First-principles data

* Ta₃Re₂ (I4/mmm): DFT-PBEsol compression modulus 283 GPa
* CaMnPt6Al2 (I4/mmm): DFT-r2SCAN mean atomic volume 16.6 A^3/atom
* TeSe₄ (Cc): DFT-HSE06 theoretical minimum direct band gap 1.31 eV; vs expt.: Te0.2Se0.8 (alloy, P3121): band gap 1.53 eV (film, transmittance and reflectance)
* Ga₃Al₄SbAs₆ (C2), (104) surface: DFT-r2SCAN surface energy σ 0.76 J/m^2
* VBe₂C₂ (P3̄m1): DFT-r2SCAN mean atomic volume 7.7 A^3/atom
* PbAl₄O₇ (C2/c): DFT-r2SCAN formation energy -2.93 eV/atom
* CsLaCo₂Ni₂As₄ (P4̄m2): DFT-r2SCAN formation energy -0.61 eV/atom
* Ta₂Ir₃Zn₂ (I4/mmm): DFT-r2SCAN mean atomic volume 14.9 A^3/atom
* Y₂CrB₆ (Pbam), (310) surface: DFT-r2SCAN surface energy σ 2.66 J/m^2
* Ni₂CuZn₂Si (P4/mmm): DFT-PBEsol mean atomic volume 11.6 A^3/atom
* RbScAl₄CTeSe₅ (Cm), (201̄) surface: DFT-r2SCAN surface energy σ 0.61 J/m^2
* Mg₂SnS₄ (Fd3̄m): r²SCAN+rVV10 theoretical density 3.34 g/cm^3, E_compound − E_competing phases 42 meV per atom, cohesive energy Ec 3.91 eV/atom; vs expt.: Mg2SnS4 (orthorhombic, Pnma): density 3.237 g/cm³ (single crystal, calculated from X-ray cell)
* NaGdGe30Te24Se8 (Cm): r²SCAN+rVV10 formation energy -0.15 eV/atom
* Hf5Sn3 (P63/mcm): DFT-r2SCAN net magnetic moment μ 0.00 μB per atom
* MgO (R3̄m): DFT-r2SCAN theoretical density 3.59 g/cm^3, E_compound − E_competing phases 47 meV per atom, cohesive energy Ec 5.20 eV/atom; vs expt.: MgO (Fm-3m): cohesive energy 1013 kJ/mol (sum over several changes of state); MgO (periclase, Fm-3m): density 3.58 g/cm³ (298 K)
* LiInSeS (C2/m): r²SCAN+rVV10 theoretical E_gap 2.04 eV